With HSE06, we obtain for a B2AsSb(11-20) slab (R3m) (3.5 Å thick film) a computed energy gap of 1.85 eV.
Calculations on Au2BrCl (I41md) with HSE06+D3(BJ)-ATM yield a computed energy gap of 2.40 eV.
With HSE06, we obtain for an isolated sheet of alpha-titanium nitride bromide (Pmmn) (thickness 1 layer) a computed energy gap of 1.62 eV.
With PBE, we obtain for a HfZrNbN3(100) slab (P21/m) (16.7 Å thick film) a computed energy gap of 0.00 eV.
Calculations on a La2SSe2(11-20) slab (P-6m2) (9.3 Å thick film) with r2SCAN yield a computed energy gap of 1.55 eV.
Calculations on SnSiO4 (C2221) with PBE yield a computed energy gap of 2.97 eV.
Calculations on a rock-salt lithium chloride(110) slab (Fm-3m) (10.7 Å thick film) with HSE06+D3(BJ) yield a computed energy gap of 6.39 eV. When bulk LiCl (NaCl structure, Fm-3m) is measured, the band gap is 9.4 eV.
With PBE, we obtain for a zinc-blende aluminium nitride(110) slab (6.2 Å thick film) a computed energy gap of 2.47 eV. When bulk AlN (zinc blende, F-43m) is measured, the band gap is 5.34 eV (indirect).
With PBE, we obtain for In4AlPAs4 (Cm) a computed energy gap of 0.00 eV.
With HSE06@PBE, we obtain for the (001) surface of SnOS (P213) (8.6 Å film) a computed energy gap of 1.59 eV.
With HSE06@PBE, we obtain for a sheet of Ga4TeSeS2 a computed energy gap of 2.16 eV.
Calculations on the (11-20) surface of ZnSiN2 (R3m) (9.2 Å film) with HSE06@PBE yield a computed energy gap of 2.57 eV.
Calculations on a TiAlN2(11-20) slab (P3m1) (4.7 Å thick film) with r2SCAN yield a computed energy gap of 0.00 eV.
Calculations on a sheet of SnPtS2Te2 with HSEsol (remark: doubtful: the step to a band edge, which was taken from another method's bands, may not hold here) yield a computed energy gap of 0.00 eV.
Calculations on an YbZrSi2(010) slab (Amm2) (8.2 Å thick film) with PBE (remark: 4f levels left out) yield a computed energy gap of 0.00 eV.
Calculations on an isolated sheet of Ge2SSe (Pmc21) (thickness 1 layer) with HSE06@PBE yield a computed energy gap of 1.83 eV. When bulk Ge2SSe (alloy, Pnma) is measured, the band gap is 1.28 eV (optical absorption).
Calculations on the (100) surface of BaZnOS (Cmcm) (3.9 Å film) with PBEsol yield a computed energy gap of 2.63 eV. In the lab, bulk BaZnOS (Cmcm) shows a band gap of 3.9 eV (powder, diffuse reflectance).
Calculations on a CoFe(010) slab (P21/m) (7.9 Å thick film) with PBEsol yield a computed energy gap of 0.00 eV. Experiment gives bulk CoFe (phase not stated) a band gap of 0 eV (metallic, no gap).
Calculations on NbCo6Ge6 (P6/mmm) with PBEsol yield a computed energy gap of 0.00 eV.
With HSE06, we obtain for the (001) facet of muriate of potash (KCl) (18.7 Å thick film) a computed energy gap of 6.26 eV. As measured, bulk KCl (rocksalt, Fm-3m) has a band gap of 8.4 eV.
With optB88-vdW, we obtain for a WNbO4(010) slab (Cmmm) (3.5 Å thick film) a computed energy gap of 0.00 eV.
With HSE06@PBE, we obtain for the (110) surface of ZrSiO4 (F-43m) (8.8 Å film) a computed energy gap of 2.78 eV. Experimentally, bulk ZrSiO4 (phase not stated) has a band gap of 6.5 eV.
Calculations on a CaMnBi2(100) slab (P4/nmm) (6.8 Å thick film) with r2SCAN (remark: not the ground state) yield a computed energy gap of 0.00 eV. In the lab, bulk CaMnBi2 (P4/nmm) shows a band gap of 0 eV (a metal, no gap).
With PBEsol+D3(BJ), we obtain for the (001) surface of GeSiO4 (P21/c) (7.0 Å film) a computed energy gap of 2.94 eV.
With HSE06@PBE, we obtain for a (111) film of Na2S (about 11 Å thick, with Li for the outermost Na) a computed energy gap of 3.72 eV.
Calculations on an IrCo2(001) slab (C2/c) (4.2 Å thick film) with PBE yield a computed energy gap of 0.00 eV.
Calculations on a CuPt-ordered Ga2PAs(11-20) slab (R3m) (8.0 Å thick film) with SCAN yield a computed energy gap of 1.41 eV. In experiments on bulk GaP0.5As0.5 (alloy, F-43m), the band gap is 2.05 eV.
With LDA, we obtain for the (010) surface of Cd2SiO4 (Pbam) (4.9 Å film) a computed energy gap of 0.51 eV.
Calculations on the (10-10) surface of Cs5RbCl6 (P-3m1) (12.6 Å film) with r2SCAN yield a computed energy gap of 4.01 eV.
Calculations on a bcc elemental iron(001) slab (5.7 Å thick film) with r2SCAN yield a computed energy gap of 0.00 eV. Experimentally, bulk Fe (Im-3m) has a band gap of 0 eV (a metal, no gap).
With PBE+D3(BJ), we obtain for FeB-type lanthanum monosilicide a computed energy gap of 0.00 eV. Measurements on it find a band gap of 0 eV (a metal, no gap).
Calculations on a ferroelectric lithium metaniobate(11-20) slab (R3c) (7.7 Å thick film) with PBEsol (remark: doubtful) yield a computed energy gap of 2.68 eV. Measurements on bulk LiNbO3 (trigonal, R3c) find a band gap of 4.0 eV.